According to DFT-PBEsol, ZrO2 (space group Pca21) (-0.5% biaxial strain in the (001) plane) (remark: without LO-TO splitting) has a highest Γ-point phonon frequency of 718 cm^-1. Experiment gives unstrained ZrO2 (monoclinic, P21/c) a highest zone-centre phonon of 753 cm⁻¹ (powder, Raman spectroscopy).
According to DFT (LDA), a 2D sheet of GeSe (biaxially strained in plane by -1%) has an electron affinity of 3.53 eV.